First-principles data

Cr$_{2}$HfC$_{2}$ (space group R-3m, no. 166) | MACE-MPA-0 (machine-learned potential) (remark: without LO-TO splitting) | highest zone-center phonon: 532 cm-1
Ca2MgSbBi (space group Cmc21) | DFT (PBEsol) (remark: without LO-TO splitting) | highest zone-center phonon: 257 cm-1
Tl$_{5}$Ag (space group I4/mcm, no. 140) | PET-OMat-S (machine-learned potential) (remark: without LO-TO splitting) | highest zone-center phonon: 84 cm-1
hcp Mg (space group P6$_{3}$/mmc, no. 194), under biaxial strain of +2% in the (0001) plane | DFT (PBEsol) (remark: doubtful: the k-mesh, or the interpolation on it, may be too coarse; without LO-TO splitting) | highest zone-center phonon: 255 cm-1 [experimental value: unstrained Mg (hcp, P63/mmc): highest zone-centre phonon 7.23 THz (290 K, Γ3+ mode, from force-constant fit to measured phonon data)]
Sn$_{4}$Si$_{3}$ (space group R3m, no. 160) | PET-OMat-S (machine-learned potential) (remark: without LO-TO splitting) | highest zone-center phonon: 434 cm-1
AgSb$_{2}$Cl$_{12}$ (space group P-1, no. 2) | rVV10 (remark: without LO-TO splitting) | highest zone-center phonon: 324 cm-1
Pb$_{4}$CoRu$_{3}$La$_{2}$ (space group P-4m2, no. 115) | HSE06 hybrid DFT (remark: without LO-TO splitting) | highest zone-center phonon: 231 cm-1
CTe$_{2}$ (space group Pbcn, no. 60), under 0.5 GPa | rVV10 (remark: without LO-TO splitting) | highest zone-center phonon: 1058 cm-1
Bi$_{3}$Al$_{2}$Ga (space group P3m1, no. 156) | DFT (PBEsol) (remark: without LO-TO splitting) | highest zone-center phonon: 294 cm-1
Cd$_{7}$Se$_{6}$Te (space group C2/m, no. 12) | PET-OMat-S (machine-learned potential) (remark: without LO-TO splitting) | highest zone-center phonon: 150 cm-1
Ni$_{2}$Pt$_{2}$CoFe$_{3}$ (space group Pmmm, no. 47) | MACE-MPA-0 (machine-learned potential) (remark: without LO-TO splitting) | highest zone-center phonon: 227 cm-1
Bi$_{2}$Sc$_{2}$Sb$_{2}$Se$_{9}$ (space group Cm, no. 8) | PET-OMAD-S+D3(BJ) (machine-learned potential) (remark: without LO-TO splitting) | highest zone-center phonon: 258 cm-1
PtRb$_{2}$F$_{6}$ (space group P-3m1, no. 164) | DFT (PBEsol) (remark: without LO-TO splitting) | highest zone-center phonon: 579 cm-1
Mo5Ag3 (space group Cmm2) | PET-OMat-S (machine-learned potential) (remark: without LO-TO splitting) | highest zone-center phonon: 241 cm-1
valentinite (Sb$_{2}$O$_{3}$), -1.5% [001] uniaxial strain | DFT (PBEsol) (remark: without LO-TO splitting) | highest zone-center phonon: 656 cm-1 [experimental value: unstrained Sb2O3 (Pccn): highest zone-centre phonon 683 cm⁻¹ (by Raman scattering)]
Sn$_{4}$CuAgNi$_{2}$ (space group P-3m1, no. 164) | DFT (PBEsol) (remark: without LO-TO splitting) | highest zone-center phonon: 237 cm-1
C$_{13}$H$_{9}$NSe (space group P2$_{1}$2$_{1}$2$_{1}$, no. 19) | MACE-MPA-0+D3(BJ) (machine-learned potential) (remark: doubtful: it relaxed to a cell whose proportions differ from the given one's by over 8%; without LO-TO splitting) | highest zone-center phonon: 3171 cm-1
VCaI$_{4}$ (space group P2/m, no. 10) | PET-OMat-S+D3(BJ) (machine-learned potential) (remark: without LO-TO splitting) | highest zone-center phonon: 216 cm-1
CuRuMo (space group I4mm, no. 107) | DFT (PBEsol) (remark: without LO-TO splitting) | highest zone-center phonon: 244 cm-1
YSe (space group Fm-3m, no. 225), constrained to the YPo lattice | DFT (PBEsol) (remark: without LO-TO splitting) | highest zone-center phonon: 103 cm-1
Bi$_{2}$Ni$_{2}$YCe (space group P-4m2, no. 115) | PET-OMat-S (machine-learned potential) (remark: without LO-TO splitting) | highest zone-center phonon: 163 cm-1
In$_{2}$CuSn$_{2}$ (space group C2/m, no. 12) | PET-OMat-S (machine-learned potential) (remark: without LO-TO splitting) | highest zone-center phonon: 152 cm-1
CrGaB2O6 (space group R-3) | PET-OMat-S (machine-learned potential) (remark: without LO-TO splitting) | highest zone-center phonon: 1213 cm-1
Cd$_{7}$S$_{5}$SeTe (space group R3m, no. 160) | MACE-MPA-0 (machine-learned potential) (remark: without LO-TO splitting) | highest zone-center phonon: 243 cm-1